First-principles data

compound & space group & functional & E_form [eV per atom] & experiment \\
\hline
MgCu2-type LuAl2 & - & AM05 & -0.49 & - \\
AuSe & C2/m, monoclinic & PET-OMat (a learned potential that was trained on PBE), at its own relaxed structure and not DFT's & -0.13 & formation enthalpy -7.95 kJ/mol, or -0.0412 eV/atom (powder, 298.15 K, Knudsen effusion vapour pressure) \\
antifluorite Na2Te & - & rev-vdW-DF2 & -0.94 & formation enthalpy -84 kcal/mol (298 K) \\
BiSbTeSe2 & R3m, rhombohedral & DFT-PBE & -0.29 & - \\
Ba2CoWO6 & Fm-3m, cubic & HSEsol & -2.63 & - \\
ThSi & Pnma & PET-OMat (a learned potential that was trained on PBE), at its own relaxed structure and not DFT's & -0.69 & formation enthalpy -0.653 eV/atom (298 K) \\
tetragonal TlInSe2 & - & DFT-PBEsol & -0.49 & - \\
chalcopyrite AgAlSe2 & - & HSEsol & -0.75 & - \\
Sc5Ga3 & P63/mcm, hexagonal & LAK & -0.54 & formation enthalpy -475 kJ/mol (give or take 0.021, by high-temperature direct synthesis calorimetry) \\
EuBiW2O9 & Pnma, orthorhombic & r2SCAN+rVV10 & -2.41 & - \\
daubréelite (FeCr2S4) & - & MS2 & -0.85 & formation enthalpy -488 kJ/mol (at 298 K, by galvanic cell measurements) \\
calcite-type VBO3 & - & BLYP & -2.44 & - \\